As measured, Ti3Al (P63/mmc) has a band gap of 0 eV (metallic, no gap). Calculations on cubic trititanium aluminide (No. 223) with HISS yield a calculated band-gap energy of 0.00 eV. As measured, RbNbO3 (P-1) has a volume of 17.27 Å³/atom (diffraction). With DFT-r2SCAN, we obtain for tetragonal rubidium niobate (No. 99) an atomic volume of 16.2 Å3/atom. Calculations on tetragonal BaTa4C6 (No. 123) (uniaxially strained by -1% along [110]) with SG4 yield an atomic volume of 14.7 Å3/atom. In the lab, unstrained Co0.25Pt0.75 (Pm-3m) shows a saturation moment per atom of 0.7 μB. Calculations on CoPt3 (Pm-3m) (-1% uniaxial strain along [001]) with LDA (VWN) yield a net magnetization of 0.68 μB/atom.